At the rMS-RPBEl level, La2InO2 in I4/mmm (remark: doubtful: the average over energy may be far from the value at the Fermi level itself, and can even change the other way) shows a density of states within about 0.2 eV of the Fermi level of 0.916 states/eV per atom. In the lab, unstrained Fe3Ga (Fm-3m) shows an ordered moment of 1.5 μB (for Fe, 298 K, site A). At the PBEsol+SOC level, D019 Fe3Ga (-3% biaxial strain in the (0001) plane) shows a density of states within about 0.2 eV of the Fermi level of 0.897 states/eV per atom, a largest spin moment on one atom of 1.983 μB and a largest orbital moment on one atom, in size of 0.049 μB. At the PBEsol level, TiNbAs in P4/nmm (remark: without LO-TO splitting) shows a highest zone-center phonon frequency of 282 cm-1. According to GW (G0W0@r2SCAN), C6Cl4O2 in P21/c has a calculated smallest direct gap of 4.244 eV. According to HSE06, Nb3Au2 in I4/mmm has a density of states within about 0.2 eV of the Fermi level of 0.490 states/eV per atom. At the PBEsol level, In6WO12 in R-3 (on the lattice of Tl6WO12) shows a hole mass (harmonic mean over directions) of 4.348 m_e. At the PBEsol level, Ti8Si2C3N in Cm (+1.5% shear strain between [001] and [010]) shows a density of states within about 0.4 eV of the Fermi level of 0.467 states/eV per atom, an energy relative to the unstrained cell of 1.304 meV/atom and a shear stress of 2.279 GPa. At the PBEsol level, Ti2CrCoPt2Al2 in Pmmm (+1.5% uniaxial strain along [100], other dimensions held) shows a mean distance to the nearest neighbour of 2.595 Å, a shortest distance from Al to its first shell of neighbours of 2.590 Å and a longest distance from Al to its first shell of neighbours of 3.100 Å. At the r2SCAN+D3(BJ) level, Ti2Sn2S7Se in P3m1 shows a density of 4.089 g/cm³, a mean distance to the nearest neighbour of 2.508 Å, a lattice constant a of 3.567 Å, a lattice constant c of 23.46 Å and a mean distance from the Ti site to its 6 nearest neighbours of 2.455 Å. When Al2S3 (P61) is measured, the band gap is 4.1 eV. According to GW (G0W0@r2SCAN), dialuminum trisulfide in I41md has a calculated band gap of 5.09 eV. According to PET-OMat-S (machine-learned potential), MgHCl in P63/mmc (+2.25% biaxial strain in the (11-20) plane, other dimensions held) has an energy relative to the unstrained cell of 4.519 meV/atom and a mean in-plane stress, positive in tension of 1.623 GPa. As measured, CrSi (P213) has a volume of 12.33 Å³/atom (diffraction). At the MACE-MPA-0 (machine-learned potential) level, chromium monosilicide in P212121 shows a volume of 12.5 Å³/atom. According to PBEsol, RuAgF6 in R-3 (+1.2% uniaxial strain along [0001]) (remark: doubtful) has a mean electron effective mass of 1.45 m_e. According to MACE-MPA-0 (machine-learned potential), InBi in P4/nmm (-2% uniaxial strain along [110]) (remark: doubtful: it relaxed to a cell whose proportions differ from the given one's by over 8%) has an energy relative to the unstrained cell of 1.010 meV/atom and a uniaxial stress, positive in tension of -0.510 GPa. According to r2SCAN, PdCu2Al3 in P4/mmm (+1.6% biaxial strain in the (001) plane) has a strain normal to the (001) plane of -1.632 %. According to PBEsol, TiCoCuAl in F-43m has a density of states within about 0.2 eV of the Fermi level of 0.882 states/eV per atom, a mean Fermi velocity of 2.490 10⁵ m/s, a shear modulus (Hill average) of 68.96 GPa, a Young's modulus (Hill average) of 182.7 GPa, an elastic constant C11 of 224.5 GPa and an elastic constant C12 of 147.8 GPa.